Ba₃P₁₄ (P2₁/c) by HSE06 -> calculated band gap 2.38 eV
AgZn₂InS₄ (I4̄) by HSE06 -> calculated band gap 2.14 eV [expt.: Ag0.5In0.5ZnS2 (alloy): optical gap = 1.95 eV (solid solution of ZnS and AgInS2)]
CaZnSe₂ (Pmn2₁) by HSE06 -> calculated band gap 2.56 eV
strontium orthostannate (P4₂/ncm) by HSE06 -> calculated band gap 4.56 eV [expt.: Sr2SnO4 (Cmce): optical gap = 4.6 eV (roughly, at an unstated temperature, by optical absorption)]
Bi₇FeSb₂₄S₄₈ (P1) by HSE06 -> calculated band gap 1.40 eV
Ag₂BeGeS₄ (I4̄) by r2SCANh -> calculated band gap 2.68 eV
La₃ScO₆ (R3̄) by HSE06 -> calculated band gap 5.64 eV
CoPtO2 (R-3m) by r2SCAN+rVV10 -> calculated band gap 0.00 eV [expt.: band gap = 0 eV (delafossite 3R, metallic, no gap)]
La3Ru2Sn3 (Cmcm) by r²SCAN -> calculated band gap 0.00 eV
AgCrP₂Se₆ (C2) by HSE06 -> calculated band gap 1.38 eV
zinc iodate (P2₁) by HSE06 -> calculated band gap 4.92 eV [expt.: optical gap = 3.9 eV (at room temperature, by optical absorption)]
Na2BaGeO4 (P213) by HSE06 -> calculated band gap 4.72 eV